With PBEsol, we obtain for Nb3VC2N2 in #25 a bulk modulus B0 of 308 GPa.
Calculations on MgTiFe4 in F-43m with r²SCAN (remark: doubtful; without LO-TO splitting) yield a highest-frequency Γ mode without LO–TO splitting of 329 cm-1.
Calculations on BaAgGa3 in #107 (under biaxial strain of +0.8% in the (001) plane) with r2SCAN+D3(BJ) yield a DOS near EF (about ±0.2 eV) of 0.395 states/eV per atom, an energy relative to the unstrained structure of 0.424 meV/atom and an average in-plane stress (tensile positive) of 0.573 GPa.
Calculations on In2MnZnF6 in Fm-3m (+2% biaxial strain in the (110) plane) with MACE-MPA-0 (machine-learned potential) (remark: without LO-TO splitting) yield a highest-frequency Γ mode without LO–TO splitting of 407 cm-1.
Calculations on KYRuH6 in #216 with HSE06 yield a conduction-band effective mass of 0.77 m_e.
Calculations on YNiLiSi2 in #119 with MACE-MPA-0 (machine-learned potential) yield a V/N of 16.0 Å3/atom.
Calculations on Ti2RuSi2 in Immm (+1.6% biaxial strain in the (001) plane, other dimensions held) with HSE06 (remark: without LO-TO splitting) yield a highest-frequency Γ mode without LO–TO splitting of 471 cm-1.
Calculations on In3AlAs4 in P3m1 (+1.5% biaxial strain in the (0001) plane, other dimensions held) with PET-OMAD-S (machine-learned potential) (remark: without LO-TO splitting) yield a highest-frequency Γ mode without LO–TO splitting of 331 cm-1.
With LDA, we obtain for ordered Cd0.75Mg0.25Se in #121 a calculated minimum direct band gap of 0.851 eV.
Experiment gives KC (C2/m) a volume of 32.07 Å³/atom (diffraction). Calculations on KC in Immm with WC yield a V/N of 25.6 Å3/atom.
Calculations on ScInAl2N4 in C2/m (at 4 GPa) with PBEsol yield a V/N of 9.9 Å3/atom.
Calculations on La2CoNiSe6 in R-3 with optB88-vdW yield a V/N of 22.2 Å3/atom.
Calculations on WCu2Ni in #123 with PBEsol+SOC yield a DOS near EF (about ±0.2 eV) of 1.302 states/eV per atom.
With PET-OMAD-S+D3(BJ) (machine-learned potential), we obtain for CsMgAgS2 in Cmme (remark: without LO-TO splitting) a highest-frequency Γ mode without LO–TO splitting of 403 cm-1.
With OFR2, we obtain for SrCa3O4 in Pm-3m a V/N of 14.5 Å3/atom.
Calculations on Al3B2NAs4 in #160 with r²SCAN (remark: without LO-TO splitting) yield a highest-frequency Γ mode without LO–TO splitting of 694 cm-1.
With vdW-DF3-opt2, we obtain for SrCd2F6 in P-31m a V/N of 16.7 Å3/atom.
Calculations on LaHS2 in #11 (under uniaxial strain of -2% in the [100] direction) with PBEsol yield a V/N of 21.3 Å3/atom.
With HSE06, we obtain for Mg3Zr2 in #166 a calculated band gap of 0.00 eV.
With PBEsol, we obtain for Ge3SnS2Se2 in #65 a bulk modulus B0 of 66 GPa.
With GFN1-xTB (tight binding), we obtain for In2GaAlP2As2 in Cm a V/N of 23.9 Å3/atom.
Calculations on ZrCoZnIn in #216 with HSE06 yield a calculated band gap of 0.17 eV.
With PBEsol, we obtain for Na4HCl2Br in #10 a conduction-band effective mass of 0.56 m_e.
With SCAN, we obtain for GePb3C3Sn in #38 (remark: doubtful: it includes the strain energy of another functional's geometry) an E_form of 1.19 eV per atom.
With HSE06, we obtain for SrMgIn2 in #225 a V/N of 27.7 Å3/atom.
With MACE-MPA-0 (machine-learned potential), we obtain for Zr2HfN3 in #71 a bulk modulus B0 of 260 GPa.
Calculations on Ca2GeS3 in #164 with PBEsol yield a C13 of 45.02 GPa, a C33 of 109.3 GPa, a C44 of 54.83 GPa, a Hill-averaged Poisson ratio of 0.234, a polycrystalline longitudinal elastic wave velocity vl of 6.138 km s⁻¹ and a vt (polycrystal) of 3.617 km s⁻¹.
With HSE06, we obtain for La6FeRuBi2 in R3m a DOS near EF (about ±0.4 eV) of 0.645 states/eV per atom and a maximum zone-centre phonon frequency ω_max of the modelled cell of 205.6 cm-1.
With HSE06, we obtain for Pt4S3O in #121 a calculated band gap of 1.39 eV.
With LDA (VWN), we obtain for Ba2V2Se2OF2 in #139 (under uniaxial strain of +1.5% in the [100] direction) (remark: not the ground state) a DOS near EF (about ±0.2 eV) of 0.677 states/eV per atom, a spin polarization near EF of 21.91 % and a maximum site-projected spin moment of 1.605 μ_B.
With r²SCAN, we obtain for tetragonal BaWO4 a Voigt–Reuss–Hill shear modulus of 26.19 GPa, an E_Hill of 69.06 GPa, a C11 of 98.82 GPa, a C12 of 58.10 GPa, a C13 of 44.08 GPa and a C33 of 85.00 GPa.
With PBEsol, we obtain for Si7C in #115 (under biaxial strain of -2.4% in the (110) plane) (remark: without LO-TO splitting) a highest-frequency Γ mode without LO–TO splitting of 572 cm-1.